DFT results

CdGa2Se4 (I-4), on the lattice of CdGa2S4 by MACE-MPA-0 (machine-learned potential) -> elastic constant C44 34.05 GPa, Poisson's ratio (Hill average) 0.364, longitudinal speed of sound in a polycrystal 3.917 km/s, transverse speed of sound in a polycrystal 1.812 km/s, elastic Debye temperature 211.8 K
rock salt tantalum monocarbide by DFT (PBEsol) -> elastic constant C44 180.3 GPa, Poisson's ratio (Hill average) 0.230, longitudinal speed of sound in a polycrystal 6.664 km/s, transverse speed of sound in a polycrystal 3.945 km/s, elastic Debye temperature 585.4 K [lab value: C44 153 GPa (B1, single crystal, ultrasonics), Poisson's ratio 0.24 (experiment of Brown et al. 1966), Debye temperature 489 K (calorimetric, computed per mole of metal atoms only, low-temperature specific heat)]
SrMg2Bi2 (P-3m1) by PET-OMat-S (machine-learned potential) -> elastic constant C44 21.61 GPa, Poisson's ratio (Hill average) 0.234, longitudinal speed of sound in a polycrystal 3.230 km/s, transverse speed of sound in a polycrystal 1.903 km/s, elastic Debye temperature 196.0 K
PbCd2Se3 (P-3m1) by PET-MAD-S 1.6 (machine-learned potential) -> elastic constant C44 30.79 GPa, Poisson's ratio (Hill average) 0.304, longitudinal speed of sound in a polycrystal 3.581 km/s, transverse speed of sound in a polycrystal 1.901 km/s, elastic Debye temperature 216.4 K
trigonal WTa₂C₃ (P3̄m1, no. 164) by PET-OMat-S (machine-learned potential) -> elastic constant C44 219.4 GPa
rhombohedral Al₄NiRhMo₂ (R3̄m, no. 166) by MACE-MPA-0 (machine-learned potential) -> elastic constant C44 32.98 GPa, Poisson's ratio (Hill average) 0.364, longitudinal speed of sound in a polycrystal 5.967 km/s, transverse speed of sound in a polycrystal 2.760 km/s, elastic Debye temperature 385.6 K
Al2InGa3N3As3 (P31m) by MACE-MPA-0 (machine-learned potential) -> elastic constant C44 35.50 GPa, Poisson's ratio (Hill average) 0.304, Vickers hardness (empirical estimate) 5.367 GPa, longitudinal speed of sound in a polycrystal 4.922 km/s, transverse speed of sound in a polycrystal 2.612 km/s, elastic Debye temperature 337.2 K
trigonal Zr₂HfN₃ (P3̄m1, no. 164) by PET-OMAD-S (machine-learned potential) -> elastic constant C44 186.8 GPa, Poisson's ratio (Hill average) 0.262, longitudinal speed of sound in a polycrystal 6.774 km/s, transverse speed of sound in a polycrystal 3.845 km/s, elastic Debye temperature 561.5 K
tetragonal TiZrCa₂O₆ (P4mm, no. 99) by rigid-ion Morse (force field) (remark: doubtful: it relaxed to a cell whose proportions differ from the given one's by over 8%) -> elastic constant C44 79.65 GPa, Poisson's ratio (Hill average) 0.264, longitudinal speed of sound in a polycrystal 8.801 km/s, transverse speed of sound in a polycrystal 4.987 km/s, elastic Debye temperature 705.1 K
hexagonal CoCu₂Ag (P6̄m2, no. 187) by EAM (force field) -> elastic constant C44 26.31 GPa, Poisson's ratio (Hill average) 0.382, longitudinal speed of sound in a polycrystal 4.208 km/s, transverse speed of sound in a polycrystal 1.836 km/s, elastic Debye temperature 260.5 K
hexagonal Sn₄AlInO₂ (P6̄m2, no. 187) by SevenNet-0 (machine-learned potential) -> elastic constant C44 2.08 GPa
cubic PbHfSr₂O₆ (Fm3̄m, no. 225) by r2SCAN meta-GGA -> elastic constant C44 67.69 GPa, Poisson's ratio (Hill average) 0.276, longitudinal speed of sound in a polycrystal 5.886 km/s, transverse speed of sound in a polycrystal 3.276 km/s, elastic Debye temperature 445.5 K